We ran PBEsol on rhombohedral ordered In₀.₂Ga₀.₈As₀.₄Sb₀.₆ (R3m) and found that its bulk modulus K is 55 GPa.
When CaHgSe2 (R-3m) is calculated with WC, the harmonic mean of the directional hole effective masses is 0.375 m₀.
We ran LDA on rhombohedral O₂PbV (R3̄m) (ε_[112̄0] = -1%, uniaxial) and found that its net magnetization is 0.45 Bohr magnetons per atom.
We ran MEAM (force field) on rhombohedral Mn (R3̄m) (pressure: 15 GPa) and found that its V/N is 11.4 Å³ per atom. In the lab, Mn (I-43m) at ambient pressure shows a volume of 12.20 Å³/atom (diffraction).
We ran r2SCAN on triclinic ordered AgIn₀.₅Ga₀.₅Br₂I₂ (P1) and found that its E_f is -0.81 eV/atom.
We ran LDA on hexagonal Cu₂Ti (P6/mmm) and found that its near-Fermi-level density of states (DOS, window half-width ≈ 0.2 eV) is 0.697 states/eV per atom, its average band velocity magnitude at EF is 4.092 10⁵ m/s, its arithmetic mean of the Voigt and Reuss shear moduli is 68.11 GPa, its VRH Young's modulus is 180.1 GPa, its elastic stiffness c11 is 300.3 GPa and its elastic stiffness c12 is 135.7 GPa.
When Au2In3 (P-3m1) is calculated with MACE-MPA-0 (machine-learned potential) (remark: without LO-TO splitting), the highest optical phonon frequency at Γ is 121 cm^-1.
When CaAl2O4 (P21/m) (+0.8% biaxial strain in the (001) plane) is calculated with HSE06+BSE, the real part of the complex refractive index at 589 nm with excitonic effects is 1.844. As measured, unstrained CaAl2O4 (P21/c) has a refractive index of 1.643 (at 589 nm).